Task: estimate the DFT-r2SCAN result for rock-salt tantalum carbide in Fm$\bar{3}$m.
Answer: ω$_{p}$ 8.4 eV, rms electron speed at E$_{F}$ 1.01 ×10⁶ m/s, Fermi-level density of states g(E$_{F}$) summed over spin 0.30 per eV per atom, electron-phonon interaction constant λ$_{el}$-ph 0.96, transport e-ph coupling strength (λ$_{tr}$) 1.31 and phonon energy at which the cumulative transport electron-phonon coupling reaches half its total 14 meV
Experiment gives TaC (Fm-3m) a plasma energy of 7.9 eV (fit to optical phase data) and an electron–phonon coupling constant of 0.62.

Q: What does DFT-r2SCAN give for TiSb$_{2}$ (titanium diantimonide) in I4/mcm?
A: The ω$_{p}$ is 1.6 eV, the rms electron speed at E$_{F}$ is 0.38 ×10⁶ m/s, the ħω_ln is 15 meV, the λ-weighted rms phonon frequency √⟨ω²⟩ is 20 meV, the product λ⟨ω²⟩ of electron-phonon coupling strength and mean-square phonon energy is 36 meV² and the median phonon energy weighted by α²F(ω)/ω is 14 meV.

Task: estimate the DFT-r2SCAN result for Zr$_{6}$AuIn in Pm$\bar{3}$.
Answer: ω$_{p}$ 3.2 eV, rms electron speed at E$_{F}$ 0.31 ×10⁶ m/s, Fermi-level density of states g(E$_{F}$) summed over spin 0.87 per eV per atom, electron-phonon interaction constant λ$_{el}$-ph 0.44, transport e-ph coupling strength (λ$_{tr}$) 0.43 and phonon energy at which the cumulative transport electron-phonon coupling reaches half its total 15 meV

Q: What does DFT-r2SCAN give for Rb$_{2}$Hg$_{7}$ in P$\bar{3}$m1?
A: The ħω_p,a is 3.5 eV and the plasma energy along the c axis is 3.5 eV.